Computed values

crystal, symmetry, case, expt., theory, remark, result
gold bismuth oxide AuBiO4, I-4, -, -, PET-MAD-S 1.6 (machine-learned potential), -, cell volume per atom 16 Å³ per atom
Gd3GaO6, Cm, -, -, PBEsol, -, transverse elastic wave velocity in the polycrystal 1.913 km s⁻¹; Θ_D (elastic) 258.5 K
Ga2ZnSeSTe2, P1, "-3% biaxial strain in the (100) plane, other dimensions held", -, r2SCAN, -, lowest zone-center optical phonon frequency (negative if imaginary) 70.50 1/cm; ⟨ε_∞⟩ 7.881; static refractive index n(0) averaged over directions 2.807
W2RuNi, Pmm2, "+2% uniaxial strain along [001], other dimensions held", -, r2SCAN, "doubtful: the average over energy may be far from the value at the Fermi level itself, and can even change the other way", mean density of states in a window of roughly ±0.2 eV centred on E_F 0.912 states/eV per atom
LiAg3TiSe4, P-43m, -, -, LDA+U, -, C44 10.87 GPa; Poisson's ratio ν_H in the Hill approximation 0.343; longitudinal wave velocity of the polycrystalline aggregate 3.231 km s⁻¹; transverse elastic wave velocity in the polycrystal 1.580 km s⁻¹; Θ_D (elastic) 184.4 K
AuNi3, Pm-3m, -, -, HISS, without LO-TO splitting, top zone-centre optical mode 263 1/cm
PtNi4Al5, P4/mmm, -, -, r2SCAN, -, basal-plane resistivity due to electron-phonon scattering at 300 K 10.01 micro-ohm cm; c-axis electron-phonon resistivity at 300 K 14.80 micro-ohm cm; electron-phonon coupling constant λ 0.631; mean free path l_e of conduction electrons at 300 K 11.94 nm
wurtzite gallium arsenide, P6_3mc, +6.75% shear strain between [0001] and [11-20], "unstrained GaAs (zincblende, F-43m): band gap = 1.42 eV (300 K, spectroscopic ellipsometry)", HSE06, -, calculated E_g (direct) 1.095 eV; strain energy E_s 12.51 meV atom⁻¹; shearing stress 2.576 GPa
BaCd2Ge2, Fmmm, -, "BaCd2Ge2 (I4/mmm): volume = 25.03 Å³/atom (298 K, diffraction)", r2SCAN, -, cell volume per atom 25 Å³ per atom
lanthanum palladium gallium nitride LaPdGaN, P4/nmm, -, -, HSE06, -, cell volume per atom 18 Å³ per atom
Y-Co-Al-Sn compound Y3CoAl3Sn2, P-62m, -, -, HSE12s, -, bulk elastic modulus 84 GPa
Ag-Al compound Ag2Al, Cm, -, -, PET-OMat-S (machine-learned potential), -, cell volume per atom 17 Å³ per atom
hafnium zirconium titanium nitride Hf2ZrTi3N6, C2/m, -1.6% uniaxial strain along [100], -, r2SCAN, -, mean density of states in a window of roughly ±0.4 eV centred on E_F 0.381 states/eV per atom; strain energy E_s 3.425 meV atom⁻¹; uniaxial stress σ (positive in tension) -6.523 GPa
TiNb3, P4/mmm, -, -, HSE06, -, calculated band gap E_g 0.0 eV
cesium magnesium lead selenide Cs2MgPbSe4, I-42m, -, -, HSE06, -, calculated E_g (direct) 2.120 eV
MoHfSi2C4, P3m1, -, -, HSE06, -, formation energy from the elements 0.1 eV/atom